When antifluorite Mg2Sn (space group Fm-3m) (at 1 GPa) is calculated with PBEsol (remark: without LO-TO splitting), the ω_max(Γ) is 223 cm-1. Experiment gives Mg2Sn (antifluorite, Fm-3m) at ambient pressure a highest zone-centre phonon of 221 cm⁻¹ (ceramic, 300 K, Raman spectroscopy).
We ran LDA (VWN) on Sr2CaNBi (space group P4/mmm) (remark: doubtful: it includes the strain energy of another functional's geometry) and found that its mixing energy relative to Ca3NBi and Sr3NBi in the Pm-3m structure is 14.99 meV atom⁻¹.
We ran PBEsol on CsAu (cesium auride) (space group Pm-3m, no. 221) (-3.6% [001] uniaxial strain) (remark: without LO-TO splitting) and found that its ω_max(Γ) is 62 cm-1.
We ran PET-OMat-S (machine-learned potential) on the Li-Zr compound Li5Zr2 (space group R-3m, no. 166) and found that its elastic tensor component C44 is 12.08 GPa, its Poisson's ratio (Voigt–Reuss–Hill average) is 0.298, its polycrystalline longitudinal sound velocity is 4.043 km s⁻¹, its shear sound speed (polycrystalline) is 2.167 km s⁻¹ and its Debye temperature ΘD from the average sound velocity is 268.5 K.
When the Hf-Pd-Li compound HfPd2Li (space group Fm-3m, no. 225) is calculated with PBEsol, the mass per unit volume is 10.61 g cm⁻³, the mean nearest-neighbour (NN) spacing is 2.726 Å, the unit-cell parameter a is 6.294 Å and the average nearest-neighbor distance at the 8-coordinate Li site is 2.726 Å.
We ran HSE06@PBE on the indium aluminum nitride InAl2N3 (space group I-4m2, no. 119) and found that its calculated Eg is 2.91 eV.
We ran PBEsol on corundum-type gallia (under an applied pressure of 6 GPa) and found that its unit-cell parameter a is 4.968 Å, its c-axis length is 13.31 Å, its mass per unit volume is 6.563 g cm⁻³, its mean nearest-neighbour (NN) spacing is 1.915 Å, its min. Ga–1NN distance is 1.915 Å and its distance from Ga to its farthest first-shell neighbor is 2.063 Å. In experiments on Ga2O3 (R-3c) at ambient pressure, a = 4.981, c = 13.433 Å (295 K, powder X-ray diffraction). In experiments on Ga2O3 (α, R-3c) at ambient pressure, the density is 6.44 g/cm³ (X-ray density).
When rock-salt calcium telluride is calculated with SCAN, the hole effective mass mh* harmonically averaged over directions is 0.343 m_0.
We ran PBEsol on WC-type tantalum monocarbide and found that its E_f is -0.24 eV atom⁻¹. Measurements on TaC (Fm-3m) find a formation enthalpy of -146.5 kJ/mol (298 K).
When KLiI2 (space group P4/mmm) is calculated with PBEsol, the Debye temperature ΘD from the average sound velocity is 152.4 K.
When LuBi2O4I (space group P4/mmm, no. 123) is calculated with PBEsol (remark: without LO-TO splitting), the ω_max(Γ) is 528 cm-1.
When Ti2NbCN2 (space group I4/mmm, no. 139) (lattice parameters set to Ti2HfCN2 values) is calculated with PBE, the mean density of states in a window of roughly ±0.2 eV centred on EF is 0.369 states/eV per atom.
When rock-salt magnesium selenide is calculated with r2SCAN, the V/N is 20.5 Å³ per atom.
When the gallium aluminum arsenide Ga2AlAs3 (space group I-4m2, no. 119) (+2.25% strain along [100], no Poisson relaxation) is calculated with PBEsol, the mean nearest-neighbour (NN) spacing is 2.473 Å, the min. Al–1NN distance is 2.469 Å and the distance from Al to its farthest first-shell neighbor is 2.486 Å.
We ran SevenNet-0 (machine-learned potential) on fluorite cerium(IV) oxide (+1% [111] uniaxial strain) and found that its V/N is 13.6 Å³ per atom. Measurements on unstrained CeO2 (Fm-3m) find a volume of 13.18 Å³/atom (298 K, diffraction).
We ran PBEsol on ilmenite-type ZnTiO3 (space group R-3) and found that its Hill-averaged shear modulus GH is 59.68 GPa, its aggregate Young's modulus Y (VRH) is 162.1 GPa, its elastic tensor component C11 is 336.2 GPa, its elastic tensor component C12 is 173.1 GPa and its elastic tensor component C13 is 116.6 GPa.